rhombohedral Cu2TeBr6 (space group R-3, #148), uniaxial [1-100] strain of -1.2% / rVV10 / atomic volume: 28.4 Å^3/atom
hexagonal WFe5 (space group P-62m, #189) / r2SCAN meta-GGA / atomic volume: 10.9 Å^3/atom
orthorhombic CrGe2 (space group Fmmm, #69) / DFT (PBEsol) (remark: doubtful: it relaxed to a cell whose proportions differ from the given one's by over 8%) / atomic volume: 13.5 Å^3/atom
monoclinic In4BP3Sb2 (space group Cm, #8) / PET-MAD-S 1.6+D3(BJ) (machine-learned potential) / atomic volume: 25.1 Å^3/atom
triclinic MgGa2S3Se (space group P1, #1) / SevenNet-l3i5 (machine-learned potential) / atomic volume: 23.7 Å^3/atom
cubic perovskite SrTiO3 / rigid-ion Morse (force field) / atomic volume: 12.1 Å^3/atom [experiment: volume 11.91 Å³/atom (diffraction)]
Ba4BiTe2Br (space group I4/mmm) / PET-OMat-S (machine-learned potential) / atomic volume: 44.4 Å^3/atom
trigonal Te (space group P3121, #152), at a pressure of 1.5 GPa / r2SCAN meta-GGA / atomic volume: 33.4 Å^3/atom [experiment: Te (P3121) at ambient pressure: volume 34.00 Å³/atom (diffraction)]
cubic In4Co4BiSb3 (space group P-43m, #215), uniaxial [110] strain of -1% / PET-OMat-S (machine-learned potential) / atomic volume: 20.3 Å^3/atom
tetragonal YAu2Si2 (space group I4/mmm, #139) / HSE06 hybrid DFT / atomic volume: 18.3 Å^3/atom
monoclinic W2AlGaS8 (space group Cm, #8) / vdW-DF3-opt2 / atomic volume: 18.5 Å^3/atom
D022-Mn3Ga (space group I4/mmm), +1% uniaxial strain along [001] / r2SCAN meta-GGA / atomic volume: 13.4 Å^3/atom